First-principles data

| Crystal | Space group | Case | experiment | Method | Remark | Highest Γ-point phonon frequency [cm⁻¹] |
|---|---|---|---|---|---|---|
| CdNiC<sub>2</sub>O<sub>6</sub> | #148 | under biaxial strain of +2% in the (0001) plane | - | r²SCAN | without LO-TO splitting | 1403 |
| lanthanum palladium oxide La<sub>4</sub>Pd<sub>3</sub>O<sub>8</sub> | #139 | under biaxial strain of +1.6% in the (001) plane | - | GGA-PBEsol | without LO-TO splitting | 542 |
| cesium strontium indium chloride CsSrInCl<sub>6</sub> | #149 | - | - | optB88-vdW | without LO-TO splitting | 250 |
| FeSi | Pm-3m | +3% biaxial strain in the (001) plane, other dimensions held | unstrained FeSi (cubic B20, P213): highest zone-centre phonon 454 cm⁻¹ (single crystal, 4 K, far-infrared reflectivity) | HSE06 | without LO-TO splitting | 276 |
| ordered Hf<sub>0.5</sub>Zr<sub>0.5</sub>S<sub>2</sub> | #10 | uniaxially strained by -1% along [010] | - | rVV10 | without LO-TO splitting | 328 |
| lead magnesium tin telluride Pb<sub>2</sub>MgSnTe<sub>4</sub> | #99 | - | - | GGA-PBEsol | without LO-TO splitting | 194 |
| intermetallic WRh<sub>2</sub>Al | #123 | - | - | HSE06 | without LO-TO splitting | 356 |
| CdHg2S3 | Imm2 | - | - | r²SCAN | without LO-TO splitting | 283 |
| Sb<sub>2</sub>SnSe<sub>5</sub> | #1 | under biaxial strain of -2.4% in the (001) plane | - | rVV10 | without LO-TO splitting | 227 |
| cinnabar-type CdTe | - | (10-10) plane strained biaxially by +2.4%, remaining dimensions unchanged | unstrained CdTe (F-43m): highest zone-centre phonon 141 cm⁻¹ (Raman scattering) | r²SCAN | without LO-TO splitting | 143 |
| CsRbH<sub>4</sub>N<sub>2</sub> | #6 | (001) plane strained biaxially by +3%, remaining dimensions unchanged | - | r²SCAN | without LO-TO splitting | 3437 |
| Mn2FeGe | F-43m | - | - | HSE12 | doubtful; without LO-TO splitting | 193 |
| intermetallic YAg<sub>2</sub>Zn<sub>2</sub> | #139 | under biaxial strain of -1.2% in the (110) plane | - | r²SCAN | without LO-TO splitting | 240 |
| intermetallic Hf<sub>4</sub>Ru | #87 | - | - | GGA-PBEsol | without LO-TO splitting | 164 |
| BaSrCdP2 | Cmc21 | - | - | PBE0 | without LO-TO splitting | 262 |
| TeBr3 | Cm | at 2 GPa | - | HSE06+D3 | without LO-TO splitting | 241 |
| BeHgCdO3 | Imm2 | - | - | SevenNet-0 (machine-learned potential) | without LO-TO splitting | 672 |
| MgGa2SiSb4 | I-42m | - | - | PET-OMat-S+D3(BJ) (machine-learned potential) | without LO-TO splitting | 336 |
| CdGa2O4 | P-42m | - | - | HSE06 | without LO-TO splitting | 693 |
| zinc tin lead antimonide Zn<sub>2</sub>SnPbSb<sub>4</sub> | #82 | - | - | PET-OMat-S (machine-learned potential) | without LO-TO splitting | 186 |
| C49 TiSi<sub>2</sub> | - | - | - | vdW-DF2 | without LO-TO splitting | 426 |
| HfNbTa2Ge2 | Cmcm | at 5 GPa | - | GGA-PBEsol | without LO-TO splitting | 283 |
| InGa<sub>3</sub>P<sub>3</sub>Sb | #156 | at the lattice parameters of InGa<sub>3</sub>As<sub>3</sub>Sb | - | PET-MAD-S 1.6 (machine-learned potential) | without LO-TO splitting | 341 |
| intermetallic CaY<sub>2</sub>Zn<sub>2</sub>Au | #107 | - | - | MACE-MPA-0 (machine-learned potential) | without LO-TO splitting | 177 |
| epsilon-FeSi-type NiSi | - | - | NiSi (Pnma): highest zone-centre phonon 398 cm⁻¹ (film, Raman scattering at room temperature) | optB88-vdW | without LO-TO splitting | 360 |
| intermetallic La<sub>2</sub>IrPd | #38 | - | - | GGA-PBEsol | doubtful: two programs disagree under PBEsol; without LO-TO splitting | 137 |
| Li<sub>2</sub>Hg<sub>2</sub>PSb | #160 | - | - | LDA | without LO-TO splitting | 327 |
| intermetallic CuAuIn<sub>4</sub> | #123 | - | - | GGA-PBEsol | without LO-TO splitting | 165 |
| In3BP3Sb | P3m1 | on the lattice of Ga3BP3Sb | - | r²SCAN | without LO-TO splitting | 620 |
| Ba3SSe2 | Immm | - | - | PET-OMAD-S (machine-learned potential) | without LO-TO splitting | 173 |
| Y<sub>2</sub>Cl<sub>2</sub>I<sub>3</sub>Br | #1 | at the lattice parameters of Sc<sub>2</sub>Cl<sub>2</sub>I<sub>3</sub>Br | - | rVV10 | without LO-TO splitting | 259 |
| Ag<sub>2</sub>CdGeS<sub>4</sub> | #82 | under biaxial strain of +0.75% in the (001) plane | - | r²SCAN | without LO-TO splitting | 366 |